Simulation summary

| Crystal | Symmetry | Case | measured | Functional | Remark | Calculated band gap E_g [eV] |
|---|---|---|---|---|---|---|
| orthorhombic YPd2Ga | Pnma | (100) surface, 3.6 Å film | - | r2SCAN+D3(BJ)-ATM | - | 0.00 |
| monoclinic Ag2CdSiSSe3 | Cm | (010) surface, 12.2 Å film | - | MS0 | - | 1.43 |
| BaMg2Si2 | I4/mmm | (100) surface, 11.5 Å film | - | HSE | - | 0.00 |
| monoclinic Co2P2O7 (cobalt pyrophosphate) | P21/c | (010) surface, 4.8 Å film | - | HISS | not the ground state | 5.61 |
| Pd3Cu | Pm-3m | (311) surface, 11.5 Å film | - | HSE | - | 0.00 |
| tetragonal Sc3Ru2Ni | P4/mmm | (110) surface, 9.0 Å film | - | HSE | - | 0.00 |
| monoclinic ordered LuTa0.5Nb0.5O4 | P2 | - | - | HSE06@PBE | - | 5.64 |
| orthorhombic YB | Cmcm | (100) surface, 7.0 Å film | - | HSE | - | 0.00 |
| Ta5Pd | P-1 | - | - | AM05 | - | 0.00 |
| tetragonal RbCaCl3 (rubidium calcium chloride) | P4/mbm | (100) surface, 3.7 Å film | - | HSE | - | 5.56 |
| YbFe2Ge2 | I4/mmm | - | band gap 0 eV (a metal, no gap) | r²SCAN | 4f levels left out | 0.00 |
| rhombohedral Ta3Mo4 | R-3m | (0001) surface, 19.5 Å film | - | HISS | - | 0.00 |
| triclinic RbCdGeAs2 | P-1 | (110) surface, 12.5 Å film | - | HSE | - | 1.52 |
| Ni3Cu2 | R-3m | (10-11) surface, 8.5 Å film | - | GGA-PBEsol | - | 0.00 |
| orthorhombic ordered Ba0.125Sr0.125Ca0.75Se | Imm2 | - | - | LDA | - | 2.10 |
| tetragonal Ti2Pd2GaBi | I-42d | (110) surface, 6.5 Å film | - | HSE | doubtful: the run may have ended in a false, metastable or unconverged electronic or spin state | 0.00 |
| rhombohedral In2Ga2N3As | R3m | (11-20) surface, 7.1 Å film | - | HSE | - | 0.99 |
| rhombohedral Zr6Mn7 | R-3m | (10-11) surface, 4.2 Å film | - | r²SCAN | - | 0.00 |
| Ga2GeSe | I-42d | - | - | r2SCAN+D3(BJ) | - | 0.94 |
| orthorhombic TaW3Mo8 | Immm | (001) surface, 9.4 Å film | - | MS-B86bl | - | 0.00 |
| rhombohedral MgZrO3 (magnesium zirconate) | R-3 | (10-11) surface, 8.8 Å film | - | HISS | - | 6.09 |
| orthorhombic Sc2NiAs | Amm2 | - | - | HSE | - | 0.00 |
| tetragonal CaNi2Ga2 | P4/nmm | - | - | HISS | - | 0.00 |
| HfS2 | Fd-3m | - | HfS2 (P-3m1): band gap 2.0 eV (indirect) | GGA-PBEsol | - | 0.41 |
| monoclinic ordered ScNbFeSi1.5Ge0.5 | Cm | - | - | HISS+SOC | - | 0.00 |
| Ca2ZrO4 | Pbam | (010) surface, 4.9 Å film | - | HSE | - | 4.48 |
| trigonal Ti6Ta2Mo | P-3 | (11-20) surface, 15.7 Å film | - | HSE | - | 0.00 |
| tetragonal Ta8Sn | I4/mmm | (110) surface, 20.8 Å film | - | HSE12s | - | 0.00 |
| tetragonal TiRh5Zn2 | I4/mmm | (100) surface, 5.9 Å film | - | HSE | - | 0.00 |
| orthorhombic ordered Cd0.5Zn0.5O | Cmc21 | (010) surface, 6.3 Å film | - | HSEsol | - | 1.60 |
| orthorhombic Ca2MgO3 | Immm | (001) surface, 4.9 Å film | - | evGW0@r2SCAN | doubtful | 3.70 |
| trigonal AuInSb | P3m1 | (11-20) surface, 10.1 Å film | - | GGA-PBEsol | - | 0.00 |